Computed values

With PBEsol, we obtain for neutral O in an interstitial position in ordered Ga$_{0.5}$Al$_{0.5}$N (space group P3m1) (48-atom supercell, referenced to the pure elements) (remark: doubtful: it includes the strain energy of another functional's geometry) a ΔE$_{f}$ of 1.18 eV.
With WC, we obtain for Au substituting for Ru in ruthenium diboride (RuB$_{2}$) (space group Pmmn) (1 of 8 replaced) a density of states N(E) averaged over approximately E$_{F}$ ± 0.4 eV of 0.356 states/eV per atom.
With revPBE+D3(BJ), we obtain for a freestanding sheet of Bi$_{2}$STe$_{2}$ an EA of 4.30 eV.
With r²SCAN, we obtain for N substituting for O (6-fold site) in double perovskite strontium nickel tungstate (space group I4/m) (with 16.7% nitrogen) a total magnetic moment per cell of 1 μB and a maximum site-projected spin moment of 0.960 μB.
With PBEsol, we obtain for a (111)-oriented surface of S$_{3}$Te (space group Im$\bar{3}$m) (6.4 Å slab) (remark: doubtful: it includes the strain energy of another functional's geometry) a surface energy of 0.65 J m⁻².
With SevenNet-0 (machine-learned potential), we obtain for the (010) surface of MgZn3O4 (space group Cm) (8.2 Å film) a surface energy of 1.01 J m⁻².
With PBE, we obtain for a (010)-oriented surface of As$_{3}$Ga$_{2}$In (space group Imm2) (12.5 Å slab) a calculated direct gap E$_{g}$,dir of 0.682 eV.
With PBEsol, we obtain for Ca$_{2}$Mn$_{2}$O$_{8}$Ti (space group C2/m) a modulus of rigidity (Hill average) of 61.47 GPa, a Hill-averaged Young's modulus of 161.4 GPa, a Γ-point frequency of the computational cell's topmost phonon branch of 682.8 cm⁻¹, a maximum site-projected spin moment of 2.344 μB, a Ca$_{2}$Mn$_{3}$O$_{8}$–Ca$_{2}$Ti$_{3}$O$_{8}$ mixing energy (C2/m endmembers as reference) of 20.62 meV atom⁻¹ and a Poisson's ratio (Voigt–Reuss–Hill average) of 0.312.
Calculations on CLaLi$_{3}$Se (space group P3m1) with PBE yield a volume per atom of 16.0 Å³ per atom.
With PBE, we obtain for AsKMg$_{4}$O$_{3}$ (space group P$\bar{6}$m2) a calculated bandgap of 1.26 eV.
Calculations on the (010) surface of Sc2GeHfO7 (space group Cm) (13.2 Å film) with MACE-MPA-0 (machine-learned potential) yield a surface energy of 1.12 J m⁻².
Calculations on ordered MoSe$_{1.5}$Te$_{0.5}$ (space group Pmm2) with LDA yield a calculated largest gap near E$_{F}$ of 0.643 eV and a calculated ε(lowest unoccupied) − ε(highest occupied) of 0.643 eV. As measured, MoSe1.5Te0.5 (alloy, P63/mmc) has an optical gap of 1.42 eV (1 layer, photoluminescence peak).
Calculations on Au$_{6}$CdSe$_{6}$Zr (space group R3) with PBEsol yield a volume per atom of 24.2 Å³ per atom.
With LDA, we obtain for a (001)-oriented surface of CoFe$_{2}$Ni (space group Cmcm) (6.2 Å slab) (remark: doubtful: it includes the strain energy of another functional's geometry) a surface energy of 2.59 J m⁻².
Calculations on Bi substituting for Sn (10-fold site) in AuPtSn$_{4}$ (space group R$\bar{3}$m) (1 of 16 replaced) with RPBE (remark: doubtful: it includes the strain energy of another functional's geometry) yield a substitution energy of 0.36 eV.
With rigid-ion Morse (force field), we obtain for O$_{6}$SnSr$_{2}$Zr (space group I4/m) a SrSnO$_{3}$–SrZrO$_{3}$ mixing energy (I4/mcm endmembers as reference) of 0.601 meV atom⁻¹.
Calculations on MgPb (space group C2/m) with PBE yield a density of states N(E) averaged over approximately E$_{F}$ ± 0.2 eV of 0.448 states/eV per atom and an average v$_{F}$ of 9.189 10⁵ m/s.
Calculations on a (001)-oriented surface of rutile ruthenium oxide (4.6 Å slab) with PET-OMat-S (machine-learned potential) yield a surface energy of 2.01 J m⁻².
With PBEsol, we obtain for a (110)-oriented surface of chalcopyrite zinc silicon arsenide (4.0 Å slab) an EA of 4.36 eV.
With PBE, we obtain for a (111) surface slab of cobalt (Co) (thickness ~8 Å, Ru replacing the outermost Co atoms) an avg. NN distance r$_{NN}$ of 2.495 Å, an out-of-plane distance between the outermost atoms of 6.266 Å and a distance from a substituent to the closest unsubstituted atom of the slab of 2.555 Å.
With PBE, we obtain for a (001)-oriented surface of rock-salt scandium mononitride (9.0 Å slab) (remark: doubtful: it includes the strain energy of another functional's geometry) a surface energy of 1.24 J m⁻².
With PBE, we obtain for Al$_{2}$InO$_{6}$Sc (space group Cm) (remark: doubtful: it includes the strain energy of another functional's geometry) an InAlO$_{3}$–ScAlO$_{3}$ mixing energy (Cm endmembers as reference) of 12.70 meV atom⁻¹.
With PBE, we obtain for the (11-20) surface of CuPt-ordered Ga2PAs (space group R3m) (7.8 Å film) an EA of 4.08 eV.
Calculations on a freestanding sheet of ordered SnSe$_{0.5}$S$_{1.5}$ with HSE06 yield an EA of 5.12 eV.
Calculations on GeHfNbO$_{8}$Ti (space group P222) with PBEsol yield a magnetic moment per atom of 0.08 μB/atom.
Calculations on ordered NbBr$_{1.5}$Cl$_{2.5}$ (space group P1) with vdW-DF-cx yield a volume per atom of 24.7 Å³ per atom.
Calculations on N substituting for C (next to 3 Nb and 1 Si) in NbSiC2 (space group P63mc) (1 in 16) with PBE (remark: doubtful: it includes the strain energy of another functional's geometry) yield a substitution energy of -1.77 eV.
Calculations on a (10$\bar{1}$0) surface slab of dititanium oxide (Ti$_{2}$O) (thickness ~10 Å, Ag replacing the outermost Ti atoms) with PBE yield a density of states N(E) averaged over approximately E$_{F}$ ± 0.2 eV of 0.771 states/eV per atom.
With PBEsol, we obtain for N substituting for C in C (space group Fd-3m) (3.12% N) an a-axis length of 3.560 Å, an average bond length at the dopant site (4 nearest neighbors) of 1.588 Å and a volumetric strain based on volume per atom of 0.508 %.
With PET-OMAD-S (machine-learned potential), we obtain for a neutral C monovacancy (next to 2 Hf and 4 Zr) in ordered Hf$_{0.5}$Zr$_{0.5}$C (space group P4/mmm) (32-atom supercell, referenced to the pure elements) a ΔE$_{f}$ of 1.35 eV.
Calculations on a neutral W monovacancy (site 3 of 3) in HfN$_{6}$W$_{5}$ (space group P$\bar{3}$1m) (36 atoms per supercell) with PBE yield a density of states N(E) averaged over approximately E$_{F}$ ± 0.4 eV of 0.359 states/eV per atom.
Calculations on a (100)-oriented surface of MgO$_{2}$Sn (space group P4/nmm) (9.3 Å slab) with PBE+D3 yield an EA of 3.86 eV.